DFT (PBEsol) run on Li2NaRbS2 (space group P4mm, no. 99) finished: lowest optical phonon at the zone centre (negative if imaginary) = 86.12 cm⁻¹, mean electronic relative permittivity = 3.851, long-wavelength refractive index (mean over directions) = 1.962, birefringence (extraordinary less ordinary index) = -0.023
r2SCAN+SOC run on V3Ta2HfC3 (space group P3m1, no. 156) finished: volume = 12.7 Å³ per atom
DFT (PBEsol) run on Zn3MgS3Te (space group Pmn2_1, no. 31) finished: static permittivity = 9.2
DFT (r2SCAN) run on BeCaBaSb2 (space group Cmc2_1, no. 36), at 2 GPa finished: longest distance from Be to its first shell of neighbours = 2.671 Å, change in volume = -4.431 %
HSEsol run on Cu2Hf (space group P6/mmm, no. 191), +1.5% biaxial strain in the (0001) plane finished: density of states within about 0.2 eV of the Fermi level = 0.397 states/eV per atom, mean Fermi velocity = 5.476 10⁵ m/s, mean in-plane stress, positive in tension = 4.505 GPa
PBEsol+D3 run on AlZnAsSe (space group R3m, no. 160) (remark: without LO-TO splitting) finished: top optical phonon = 376 cm⁻¹
SevenNet-l3i5 (machine-learned potential) run on MoW3 (space group Immm) finished: volume = 16.1 Å³ per atom
DFT (r2SCAN) run on alpha-PbO2-type SnO2, +2.4% biaxial strain in the (001) plane, other dimensions held finished: energy relative to the unstrained cell = 17.91 meV/atom, mean in-plane stress, positive in tension = 9.518 GPa
DFT (r2SCAN) run on YRhC2 (space group Amm2) finished: volume = 13.3 Å³ per atom
rev-vdW-DF2 run on AlB2N3 (space group Cm, no. 8), -3% uniaxial strain along [100], other dimensions held finished: energy relative to the unstrained cell = 6.430 meV/atom, uniaxial stress, positive in tension = -7.861 GPa
DFT (PBEsol) run on Pd2Ti3Hf (space group P4mm, no. 99) finished: energy of formation = -0.47 eV per atom
DFT (r2SCAN) run on Ir2CdGe2 (space group I4/mmm, no. 139) finished: density of states within about 0.2 eV of the Fermi level = 0.269 states/eV per atom, elastic constant C11 = 194.8 GPa, elastic constant C12 = 161.3 GPa, elastic constant C13 = 108.3 GPa, elastic constant C33 = 241.2 GPa, elastic constant C44 = -0.28 GPa
hybrid DFT (HSE06) run on Al2ZnSe4 (space group P-42m, no. 111) finished: computed band gap = 3.09 eV [experiment: Al2ZnSe4 (I-4): band gap = 3.68 eV (single crystal, 10 K, direct, from A exciton series limit, E||c, excitonic reflection spectra)]
PET-OMat-S (machine-learned potential) run on SrSi2 (space group P6_3/mmc, no. 194) finished: elastic constant C44 = 39.63 GPa, Poisson's ratio (Hill average) = 0.271, longitudinal speed of sound in a polycrystal = 5.139 km/s, transverse speed of sound in a polycrystal = 2.878 km/s, elastic Debye temperature = 332.9 K [experiment: SrSi2 (P4332): Debye temperature = 380 K (polycrystal, from elastic constants, quoted from Hashimoto et al.)]
DFT (r2SCAN) run on ZnCdMg2Te4 (space group Cm, no. 8), +1.5% uniaxial strain along [010], other dimensions held finished: computed band gap = 1.91 eV
MACE-MPA-0 (machine-learned potential) run on WMoO6 (space group R3m), at 2 GPa finished: lowest optical phonon at the zone centre (negative if imaginary) = -52.14 cm⁻¹
SevenNet-l3i5 (machine-learned potential) run on ZrHf2Mg3O9 (space group Cmmm, no. 65) (remark: without LO-TO splitting) finished: top optical phonon = 876 cm⁻¹
BEEF-vdW run on La4CuIn (space group P4/mmm) (remark: doubtful) finished: density of states within about 0.2 eV of the Fermi level = 1.645 states/eV per atom
SCAN run on Mo2WV2 (space group R-3m, no. 166) finished: density of states within about 0.2 eV of the Fermi level = 0.559 states/eV per atom
PET-OMAD-S (machine-learned potential) run on Ca2Rh3As (space group R-3m), +1% biaxial strain in the (0001) plane finished: energy relative to the unstrained cell = 2.284 meV/atom, mean in-plane stress, positive in tension = 2.093 GPa
DFT (r2SCAN) run on InAl5N6 (space group P31m) finished: density = 4.145 g/cm³, mean distance to the nearest neighbour = 1.905 Å, lattice constant a = 5.500 Å, lattice constant c = 5.103 Å, mean distance from Al to its 4 nearest neighbours = 1.899 Å
MACE-MPA-0 (machine-learned potential) run on TaMoC2 (space group P3m1, no. 156) finished: lowest optical phonon at the zone centre (negative if imaginary) = 78.36 cm⁻¹
DFT (r2SCAN) run on 2H-SiC (space group P6_3mc, no. 186), +1.6% uniaxial strain along [1-100] finished: lattice constant a = 3.109 Å, lattice constant c = 5.042 Å, density = 3.185 g/cm³, mean distance to the nearest neighbour = 1.888 Å, shortest distance from C to its first shell of neighbours = 1.888 Å, longest distance from C to its first shell of neighbours = 1.900 Å [experiment: unstrained SiC (2H wurtzite, P63mc): density = 3.2 g/cm³ (single crystal, X-ray density, X-ray diffraction); unstrained SiC (2H, P63mc): a = 3.076, c = 5.058 Å]
DFT (r2SCAN) run on Sr2Bi2O7 (space group Imma), -2.4% uniaxial strain along [001] finished: energy relative to the unstrained cell = 4.607 meV/atom, uniaxial stress, positive in tension = -4.083 GPa